## α-HgS
r2SCAN+D3(BJ) results
arithmetic mean of the Voigt and Reuss shear moduli: 13.79 GPa
Young's modulus E in the Hill approximation: 34.45 GPa
elastic stiffness constant C<sub>11</sub>: 38.31 GPa
elastic stiffness constant C<sub>12</sub>: 9.74 GPa
elastic stiffness constant C<sub>13</sub>: 16.07 GPa
experiment: C11 = 35 GPa (α, 300 K), C12 = 7.02 GPa (α (cinnabar), single crystal, constant electric field), C13 = 8.66 GPa (cinnabar, single crystal)

## C<sub>6</sub>H<sub>18</sub>B<sub>3</sub>Cl<sub>6</sub>N<sub>3</sub>Si<sub>3</sub> in R3c, No. 161
SevenNet-0+D3(BJ) (machine-learned potential) results
arithmetic mean of the Voigt and Reuss shear moduli: 6.42 GPa
Young's modulus E in the Hill approximation: 16.32 GPa
elastic stiffness constant C<sub>11</sub>: 25.01 GPa
elastic stiffness constant C<sub>12</sub>: 11.34 GPa
elastic stiffness constant C<sub>13</sub>: 5.81 GPa
elastic stiffness constant C<sub>33</sub>: 16.00 GPa

## FeNa<sub>2</sub>O<sub>4</sub>Sc in P2/m, No. 10
MACE-MPA-0 (machine-learned potential) results
arithmetic mean of the Voigt and Reuss shear moduli: 63.28 GPa
Young's modulus E in the Hill approximation: 158.8 GPa
Poisson's ratio (Hill): 0.255
polycrystalline longitudinal sound velocity: 7.117 km s⁻¹
shear sound speed (polycrystalline): 4.084 km s⁻¹
Debye temperature from elastic constants: 597.8 K

## theta-Al2Cu in I4/mcm
EAM (force field) results
arithmetic mean of the Voigt and Reuss shear moduli: 55.38 GPa
Young's modulus E in the Hill approximation: 146.1 GPa
elastic stiffness constant C<sub>11</sub>: 202.6 GPa
elastic stiffness constant C<sub>12</sub>: 92.32 GPa
elastic stiffness constant C<sub>13</sub>: 96.28 GPa
elastic stiffness constant C<sub>33</sub>: 237.4 GPa
experiment: shear modulus = 41.4 GPa (4.2 K, ultrasonic pulse-echo), Young's modulus = 109.9 GPa (theta phase, 4.2 K, pulse-echo-overlap ultrasound)

## BPt<sub>2</sub> in P6<sub>3</sub>/mmc, No. 194
MACE-MPA-0 (machine-learned potential) results
arithmetic mean of the Voigt and Reuss shear moduli: 20.02 GPa
Young's modulus E in the Hill approximation: 58.10 GPa
elastic stiffness constant C<sub>11</sub>: 204.2 GPa
elastic stiffness constant C<sub>12</sub>: 187.9 GPa
elastic stiffness constant C<sub>13</sub>: 173.1 GPa
elastic stiffness constant C<sub>33</sub>: 359.2 GPa

## ZrPd3Te2Se6 in P1
PET-OMAD-S (machine-learned potential) results
arithmetic mean of the Voigt and Reuss shear moduli: 15.64 GPa
Young's modulus E in the Hill approximation: 42.40 GPa
Poisson's ratio (Hill): 0.355
polycrystalline longitudinal sound velocity: 3.098 km s⁻¹
shear sound speed (polycrystalline): 1.468 km s⁻¹
Debye temperature from elastic constants: 176.2 K

## FePt3Ni12 in P4/mmm
MACE-MPA-0 (machine-learned potential) results
arithmetic mean of the Voigt and Reuss shear moduli: 93.71 GPa
Young's modulus E in the Hill approximation: 245.2 GPa
elastic stiffness constant C<sub>11</sub>: 293.6 GPa
elastic stiffness constant C<sub>12</sub>: 172.6 GPa
elastic stiffness constant C<sub>13</sub>: 173.9 GPa
elastic stiffness constant C<sub>33</sub>: 288.9 GPa

## Pb<sub>2</sub>S<sub>3</sub>SeZn<sub>2</sub> in R3m, No. 160
MACE-MPA-0+D3(BJ) (machine-learned potential) results
arithmetic mean of the Voigt and Reuss shear moduli: 19.20 GPa
Young's modulus E in the Hill approximation: 52.92 GPa
elastic stiffness constant C<sub>11</sub>: 85.70 GPa
elastic stiffness constant C<sub>12</sub>: 66.81 GPa
elastic stiffness constant C<sub>13</sub>: 57.19 GPa
elastic stiffness constant C<sub>33</sub>: 120.0 GPa